chalcopyrite ZnGeAs2 (space group I-42d), +1.2% biaxial strain in the (110) plane by LC-ωPBE → volume 21.8 A^3/atom [measured: unstrained ZnGeAs2 (I-42d): volume 22.40 Å³/atom (diffraction)]
wurtzite AlSb, -1.5% biaxial strain in the (0001) plane by DFT-LDA → volume 27.8 A^3/atom [measured: unstrained AlSb (F-43m): volume 28.86 Å³/atom (diffraction)]
PbHg4SeTe4 (space group R3m) by DFT (PBEsol) → volume 35.2 A^3/atom
K2PdClBr3 (space group Amm2) by r²SCAN+SOC → volume 32.7 A^3/atom
monoclinic RbAgAsCl6 (space group C2, #5) by DFT (r2SCAN) → volume 31.3 A^3/atom
orthorhombic CrP (space group Cmcm, #63) by DFT (PBEsol) → volume 11.5 A^3/atom [measured: CrP (Pnma): volume 12.47 Å³/atom (diffraction)]
tetragonal Ga2AlAs3 (space group I-4m2, #119) by CHGNet 0.3.0 (machine-learned potential) → volume 23.7 A^3/atom
orthorhombic LiMgTlO3 (space group Imm2, #44) by DFT (PBEsol) → volume 11.1 A^3/atom
rhombohedral Ge4S7Te (space group R3m, #160) by hybrid DFT (HSE06) → volume 20.7 A^3/atom
monoclinic PbHg2MgTe2S2 (space group C2, #5) by DFT (PBEsol) → volume 30.4 A^3/atom
β-Sn (space group I41/amd, #141), -1.5% uniaxial strain along [110] by PET-OMat-S (machine-learned potential) → volume 28.3 A^3/atom [measured: unstrained Sn (I41/amd): volume 27.06 Å³/atom (298 K, diffraction)]
tetragonal PbZn4SeTe4 (space group I4/mmm, #139) by rev-vdW-DF2 → volume 25.7 A^3/atom
tetragonal AgMg2AlSe4 (space group I-42m, #121) by DFT (r2SCAN) → volume 25.5 A^3/atom
tetragonal Zr2AgAl (space group P4/mmm, #123), +1.5% uniaxial strain along [110] by DFT-LDA → volume 18.4 A^3/atom
TaRu5Al4 (space group P4/mmm) by BLYP → volume 14.8 A^3/atom
chalcopyrite AgAlTe2, at 4 GPa by DFT (r2SCAN) → volume 28.6 A^3/atom [measured: AgAlTe2 (I-42d) at ambient pressure: volume 29.31 Å³/atom (diffraction)]